Calculated properties

1. NbSbS2 (space group P-6m2): r²SCAN width of the hyperbolic energy window 0.82 eV, chroma C* 4, lightness in CIE L*a*b* colour space 75, a* 4, b* 2, minimum plasma frequency over polarization directions 1.03 eV
2. Eu3SiO5 (space group P4/ncc): r²SCAN formation enthalpy -3.16 eV atom⁻¹
3. inverse perovskite lithium barium fluoride: r²SCAN formation enthalpy -3.80 eV atom⁻¹
4. RbCON (space group R-3c): r²SCAN calculated density 3.27 g/cm³, atomization energy per atom 5.11 eV atom⁻¹
5. ε-iron oxyhydroxide: a learned potential, Reuss's bound at 300 K, on a structure that the potential relaxed and DFT didn't Reuss bulk modulus at 300 K from a machine-learning interatomic potential 147.7 GPa [experimental value: bulk modulus 142.8 GPa (powder, energy-dispersive XRD in a multi-anvil press)]
6. N2S3O (space group Cc): r²SCAN+D4 V/N 18.4 Å³ per atom
7. TiAgO2F perovskite: optB86b-vdW net magnetization 0.00 μB per atom
8. Tl5O2 (space group P-3m1): vdW-DF3-opt2 net magnetization 0.00 μB per atom
9. SnGeI4 (space group P2/m): vdW-DF-cx calculated density 5.18 g/cm³, formation energy ΔEcp relative to the most competing phases 5 meV atom⁻¹
10. VBeAl2 (space group I4/mmm): r²SCAN calculated density 3.58 g/cm³, atomization energy per atom 4.06 eV atom⁻¹, DOS at the Fermi level 0.38 per eV per atom
11. In5CoDy (space group P4/mmm): PBEsol, Reuss's bound at 300 K Reuss lower bound on the bulk modulus at T = 300 K from GGA-PBEsol 74.1 GPa
12. Al4SiC4 (space group I4/m): r²SCAN V/N 11.6 Å³ per atom [experimental value: Al4SiC4 (P63mc): volume 11.20 Å³/atom (298 K, diffraction)]